Computed values

YScAlN3 (space group P3m1) (+0.5% biaxial strain in the (0001) plane) was studied in r2SCAN0, where its calculated band gap equals 2.34 eV. Within DFT-r2SCAN, GaTi6BSb (space group P-6, no. 174) (at a pressure of 8 GPa) is found to have a calculated band gap of 0.00 eV. Within PBE0@PBE, MoSeTe (space group R3m, no. 160) is found to have a calculated band gap of 1.61 eV. ordered MoS1.5Se0.5 (space group P3m1, no. 156) was studied in HSE06@PBE, where its calculated band gap equals 1.27 eV. As measured, MoS1.5Se0.5 (alloy, P63/mmc) has an optical gap of 1.79 eV (1 layer, photoluminescence).